HSE06 run on hexagonal LaIr3B2 in P6/mmm, No. 191 (remark: doubtful: it relaxed to a cell whose proportions differ from the given one's by over 8%) finished: average DOS within approximately ±0.2 eV of the Fermi level = 0.149 states/eV per atom
SCAN0 run on gahnite (ZnAl2O4), -3% biaxial strain in the (110) plane finished: calculated Eg^dir = 7.205 eV
rMS-RPBEl run on tetragonal HfZr2Cu in P4/mmm, No. 123, +1.6% biaxial strain in the (001) plane, other dimensions held finished: calculated band gap Eg = 0.00 eV
HSE06 run on orthorhombic V3B4 in Immm, No. 71 finished: formation energy per atom = -0.94 eV atom⁻¹; vs expt.: formation enthalpy -486.6 kJ/mol (298 K)
HSE06 run on orthorhombic Al2BP3 in Imm2, No. 44 finished: calculated band gap Eg = 1.58 eV
r²SCAN run on tetragonal MgLaY in I4mm, No. 107, +2.25% shear strain between [110] and [001] finished: average nearest-neighbour interatomic distance = 3.355 Å, shortest center-to-vertex distance in the Mg coordination polyhedron = 3.239 Å, d_max from Mg to its first coordination shell = 4.002 Å
r²SCAN run on Cu2GeSSe2 in Cmc21 finished: formation energy per atom = -0.32 eV atom⁻¹
r²SCAN run on rhombohedral Li2KInCl6 in R-3, No. 148 finished: formation energy per atom = -1.86 eV atom⁻¹
GGA-PBEsol run on triclinic LiAgMgSiSe3Te in P1, No. 1 finished: min. optical phonon freq. at Γ (imag. as negative) = 40.20 cm^-1, relative permittivity εr (electronic contribution, averaged over directions) = 6.597, orientationally averaged refractive index in the long-wavelength limit = 2.568
r²SCAN run on trigonal Mg2CdZn3Te6 in P3m1, No. 156 finished: volume = 25.3 Å3/atom
optPBE-vdW run on trigonal Ta3NbN2 in P3m1, No. 156 finished: volume = 13.7 Å3/atom
GGA-PBEsol run on Ti2GaN in R-3m finished: average DOS within approximately ±0.2 eV of the Fermi level = 0.430 states/eV per atom, average vF = 3.155 10⁵ m/s, arithmetic mean of the Voigt and Reuss shear moduli = 103.5 GPa, VRH Young's modulus = 257.3 GPa, direction-averaged Drude plasma frequency = 3.611 eV, in-plane Drude plasma frequency = 3.568 eV
GGA-PBEsol run on anatase (TiO2), +2% biaxial strain in the (100) plane finished: volume = 11.6 Å3/atom; vs expt.: unstrained TiO2 (I41/amd): volume 11.36 Å³/atom (diffraction)
vdW-DF3-opt1 run on tetragonal BaMgGa in P4/nmm, No. 129 finished: average DOS within approximately ±0.2 eV of the Fermi level = 0.779 states/eV per atom
rVV10 run on trigonal Pt3TeSSe4 in P3m1, No. 156 (remark: without LO-TO splitting) finished: highest-frequency Γ mode without LO–TO splitting = 269 cm^-1
GGA-PBEsol run on rhombohedral Ba3LaY3O9 in R3, No. 146 finished: ε(0) = 20.1